Simulation summary

We ran DFT (PBE) on Cd on the Tl site in LiPd2Tl (I4/mmm) (1 in every 8 substituted) and found that its lattice parameter a is 4.191 Å, its lattice parameter c is 7.537 Å, its average bond length at the dopant site (12 nearest neighbors) is 2.847 Å and its relative change in volume per atom is -0.510 %.

When BaNiS2 (P4/nmm) is calculated with DFT (PBEsol), the lattice parameter a is 4.339 Å and the lattice parameter c is 8.760 Å. Measurements on it find a = 4.43, c = 8.893 Å (diffraction).

We ran DFT (r2SCAN) on Ta5V (P2/m) and found that its lattice parameter a is 2.838 Å, its unit-cell edge length b is 4.608 Å, its lattice parameter c is 7.978 Å, its crystallographic density D_x is 15.21 g/cm3, its nearest-neighbor distance averaged over all atoms is 2.779 Å and its V–neighbour distance averaged over the 8 closest atoms is 2.788 Å.

When Te on the P site in As3PSn4 (Pm-3m) (1 in every 4 substituted) is calculated with DFT (PBE), the lattice parameter a is 5.804 Å, the average bond length at the dopant site (6 nearest neighbors) is 3.081 Å and the relative change in volume per atom is 2.438 %.

When tetragonal hafnia is calculated with DFT (PBEsol), the lattice parameter a is 3.570 Å, the lattice parameter c is 5.141 Å and the crystallographic density D_x is 10.67 g/cm3. When HfO2 (phase not stated) is measured, the density is 10.1 g/cm³.

We ran rev-vdW-DF2 on 2H-molybdenum diselenide (P6_3/mmc) and found that its lattice parameter a is 3.303 Å and its lattice parameter c is 13.03 Å. As measured, it has a = 3.29, c = 12.8 Å (hexagonal).

When manganese aluminum boride MAB phase (Cmmm) is calculated with DFT (PBE), the lattice parameter a is 2.892 Å, the unit-cell edge length b is 11.08 Å, the lattice parameter c is 2.830 Å, the crystallographic density D_x is 5.806 g/cm3, the nearest-neighbor distance averaged over all atoms is 2.007 Å and the minimum nearest-neighbour distance is 1.744 Å. Experimentally, it has a = 2.918, b = 11.038, c = 2.893 Å (orthorhombic Fe2AlB2-type MAB phase, single crystal, on the paper's own axes).

When CoIrTi2 (P4/mmm) is calculated with DFT (PBE), the lattice parameter a is 2.993 Å and the lattice parameter c is 6.358 Å.

When C16 Zr2Ni (I4/mcm) is calculated with DFT (PBE), the lattice parameter a is 6.503 Å and the lattice parameter c is 5.234 Å. When it is measured, a = 6.509, c = 5.259 Å (303 K, powder XRD).

We ran DFT (PBE) on MoW2 (Fmmm) and found that its lattice parameter a is 3.176 Å, its unit-cell edge length b is 4.507 Å, its lattice parameter c is 13.45 Å, its crystallographic density D_x is 15.99 g/cm3, its nearest-neighbor distance averaged over all atoms is 2.745 Å and its minimum nearest-neighbour distance is 2.745 Å.

When MoReS2Se2 (Cm) is calculated with PBE+D3(BJ), the lattice parameter a is 12.55 Å, the unit-cell edge length b is 3.170 Å, the lattice parameter c is 5.553 Å, the crystallographic density D_x is 7.670 g/cm3, the nearest-neighbor distance averaged over all atoms is 2.426 Å and the conventional unit cell angle β is 98.63 deg.

We ran DFT (PBEsol) on Li on the Ag site in NaCl-type silver chloride (1 in every 16 substituted) and found that its lattice parameter a is 5.430 Å, its average bond length at the dopant site (6 nearest neighbors) is 2.640 Å and its relative change in volume per atom is -0.779 %.

We ran DFT (PBE) on Br substituting for Se (site 2 of 2) in KSbSe2 (P2/c) (1 in 16) and found that its lattice parameter a is 6.605 Å, its unit-cell edge length b is 6.646 Å, its lattice parameter c is 13.65 Å, its mean distance between the dopant and the closest atom is 3.259 Å and its relative change in volume per atom is -0.694 %.

When PdSe2 (Pa-3) is calculated with DFT (PBE), the lattice parameter a is 6.268 Å, the crystallographic density D_x is 7.132 g/cm3, the nearest-neighbor distance averaged over all atoms is 2.501 Å and the Se–neighbour distance averaged over the 4 closest atoms is 2.579 Å. As measured, PdSe2 (distorted pyrite-type orthorhombic, Pbca) has a density of 6.77 g/cm³.

When chalcopyrite copper indium sulfide (I-42d) is calculated with DFT (PBEsol), the lattice parameter a is 5.484 Å, the lattice parameter c is 11.05 Å, the crystallographic density D_x is 4.845 g/cm3, the nearest-neighbor distance averaged over all atoms is 2.334 Å and the minimum nearest-neighbour distance is 2.284 Å. Experiment gives CuInS2 (I-42d) a = 5.523, c = 11.125 Å (single crystal, powder X-ray diffraction) and a density of 4.74 g/cm³ (roquesite, X-ray density).

We ran DFT (PBEsol) on V2SbTeS (P21/m) and found that its lattice parameter a is 6.592 Å, its unit-cell edge length b is 3.310 Å, its lattice parameter c is 9.030 Å and its conventional unit cell angle β is 106.8 deg.

When SnSi2CGe2 (P3m1) is calculated with DFT (PBE), the lattice parameter a is 3.811 Å and the lattice parameter c is 19.23 Å.

We ran DFT (PBE) on Zr on the Ti site in CNTi2 (R-3m) (doped with 12.5% zirconium) and found that its lattice parameter a is 3.070 Å, its lattice parameter c is 15.07 Å, its average bond length at the dopant site (6 nearest neighbors) is 2.223 Å and its relative change in volume per atom is 3.822 %.

When Ag2CuSn (P21/m) is calculated with DFT (PBEsol), the lattice parameter a is 4.889 Å, the unit-cell edge length b is 4.547 Å, the lattice parameter c is 6.040 Å, the crystallographic density D_x is 9.845 g/cm3, the nearest-neighbor distance averaged over all atoms is 2.740 Å and the conventional unit cell angle β is 90.34 deg.

When Ge on the P site (next to 1 Al and 3 In) in CuPt-ordered AlInP2 (-2.4% (0001) biaxial strain ({111} of the parent cubic lattice), 12.5% Ge-doped) is calculated with DFT (PBEsol), the lattice parameter a is 3.913 Å, the lattice parameter c is 20.32 Å, the average bond length at the dopant site (4 nearest neighbors) is 2.502 Å and the relative change in volume per atom is 1.881 %.

When GeSi3TiV (C2) is calculated with DFT (PBE), the lattice parameter a is 4.759 Å, the unit-cell edge length b is 8.243 Å, the lattice parameter c is 4.882 Å, the crystallographic density D_x is 5.076 g/cm3, the nearest-neighbor distance averaged over all atoms is 2.528 Å and the conventional unit cell angle β is 119.1 deg.

When cadmium chromium sulfide (CdCr2S4) (I4_1/amd) is calculated with DFT (r2SCAN), the lattice parameter a is 7.271 Å and the lattice parameter c is 10.29 Å.

We ran DFT (PBE) on Ba on the Pb site (site 1 of 2) in O6Pb2SnTi (P4mm) (1 in every 8 substituted) and found that its lattice parameter a is 3.889 Å, its lattice parameter c is 9.777 Å, its average bond length at the dopant site (4 nearest neighbors) is 2.792 Å and its relative change in volume per atom is 0.487 %.

We ran DFT (PBEsol) on Sb substituting for Te in a sheet of HfSeTe (1 in 12) and found that its lattice parameter a is 3.780 Å, its distance between the outermost atomic planes is 3.446 Å, its average bond length at the dopant site (3 nearest neighbors) is 2.900 Å and its relative change in area per atom is -0.817 %.